First-principles data

Within GFN1-xTB (tight binding), Si<sub>2</sub>CN<sub>4</sub> [Aea2, no. 41] (under biaxial strain of +2.4% in the (001) plane) is found to have a theoretical E<sub>g</sub> (direct) of 3.843 eV.

Within WC, Hf<sub>2</sub>SrBaO<sub>6</sub> [P4/mmm, no. 123] is found to have a theoretical E<sub>g</sub> (direct) of 3.871 eV.

Within DFT-PBEsol, layered LiCoO2 [R-3m] is found to have a theoretical E<sub>g</sub> (direct) of 1.017 eV.

Within GLLB-SC, Al<sub>2</sub>GaSb<sub>3</sub> [I-4m2, no. 119] is found to have a theoretical E<sub>g</sub> (direct) of 1.278 eV.

TlCsF<sub>3</sub> [Fm-3m, no. 225] ((001) in-plane biaxial strain of +2%, no out-of-plane cell relaxation) was studied in HSE06@PBE, where its theoretical E<sub>g</sub> (direct) equals 3.543 eV.

MgCd3Zn2O6 [Cm] (+1.6% biaxial strain in the (001) plane) was studied in PBEsol0, where its theoretical E<sub>g</sub> (direct) equals 2.345 eV.

Experiment gives In0.5Ga0.5N (alloy, wurtzite, P63mc) a band gap of 1.75 eV (film, 295 K, optical absorption). ordered In<sub>0.5</sub>Ga<sub>0.5</sub>N [P3m1, no. 156] (under biaxial strain of -1% in the (10-10) plane) was studied in DFT (LDA), where its theoretical E<sub>g</sub> (direct) equals 0.468 eV.

Within hybrid DFT (HSE06), ordered In<sub>0.5</sub>Ga<sub>0.5</sub>S [P-6m2, no. 187] is found to have a theoretical E<sub>g</sub> (direct) of 1.915 eV.

Within HSEsol, SrZrO3 [Pm-3m] (on the lattice of SrRuO3) is found to have a theoretical E<sub>g</sub> (direct) of 5.194 eV.

HfSiC2 [P3m1] (+1.5% shear strain between [1-100] and [0001]) was studied in GW (G0W0@PBE), where its theoretical E<sub>g</sub> (direct) equals 1.607 eV.

Within DFT-PBEsol, Pb<sub>2</sub>MgTeO<sub>6</sub> [Fm-3m, no. 225] (under biaxial strain of +1.5% in the (001) plane) is found to have a theoretical E<sub>g</sub> (direct) of 2.447 eV.

Within hybrid DFT (HSE06), GeSi<sub>2</sub>O<sub>6</sub> [C2, no. 5] (under biaxial strain of +2.4% in the (001) plane) is found to have a theoretical E<sub>g</sub> (direct) of 6.853 eV.

Zr<sub>3</sub>SiGe<sub>2</sub>O<sub>12</sub> [P2, no. 3] was studied in DFT (r2SCAN), where its theoretical E<sub>g</sub> (direct) equals 5.087 eV.

Within DFT (LDA), AlInPAs [Pm, no. 6] (lattice fixed to that of InAlPSb) is found to have a theoretical E<sub>g</sub> (direct) of 0.356 eV.

Within HSEsol, TiGeSi<sub>2</sub>N<sub>4</sub>O<sub>2</sub> [P1, no. 1] (+2% uniaxial deformation along [010], cell otherwise fixed) is found to have a theoretical E<sub>g</sub> (direct) of 4.072 eV.

As measured, unstrained ZrO2 (monoclinic, P21/c) has a smallest direct gap of 5.3 eV (electron energy loss spectroscopy). rutile-type ZrO2 [P42/mnm] (+2.4% biaxial strain in the (100) plane) was studied in HSE06@PBE, where its theoretical E<sub>g</sub> (direct) equals 5.421 eV.

ordered Ge<sub>0.25</sub>Si<sub>0.75</sub> [Pmn2<sub>1</sub>, no. 31] (under biaxial strain of +0.75% in the (001) plane) was studied in HSE06@PBE, where its theoretical E<sub>g</sub> (direct) equals 1.066 eV.

MgZnSiO4 [I212121] (+1.5% uniaxial strain along [010]) was studied in DFT-PBEsol, where its theoretical E<sub>g</sub> (direct) equals 3.505 eV.

Within TPSS, anti-Ruddlesden–Popper Ca<sub>4</sub>As<sub>2</sub>O [I4/mmm, no. 139] is found to have a theoretical E<sub>g</sub> (direct) of 1.482 eV.

Within HSE06@PBE, NbTaLi<sub>2</sub>O<sub>6</sub> [R3, no. 146] (under biaxial strain of +2.4% in the (0001) plane) is found to have a theoretical E<sub>g</sub> (direct) of 5.507 eV.

As measured, unstrained WO3 (P21/c) has a smallest direct gap of 3.5 eV (direct optical gap, photoelectrochemical). WO3 [Pm-3m] (-1.5% uniaxial strain along [001]) was studied in GW (G0W0@PBE), where its theoretical E<sub>g</sub> (direct) equals 2.058 eV.

Al<sub>3</sub>GaIn<sub>2</sub>N<sub>6</sub> [P3m1, no. 156] (at a pressure of 10 GPa) was studied in HSE06@PBE, where its theoretical E<sub>g</sub> (direct) equals 2.300 eV.

Rb6BiAs [P4/mmm] (at 1.5 GPa) was studied in HSE06+D3(BJ), where its theoretical E<sub>g</sub> (direct) equals 0.890 eV.

Measurements on unstrained SiO2 (P42/mnm) find an optical gap of 8.75 eV (single crystal, 290 K, optical absorption threshold). α-cristobalite SiO<sub>2</sub> [P4<sub>3</sub>2<sub>1</sub>2, no. 96] (+2% uniaxial deformation along [110], cell otherwise fixed) was studied in DFT-PBEsol, where its theoretical E<sub>g</sub> (direct) equals 5.496 eV.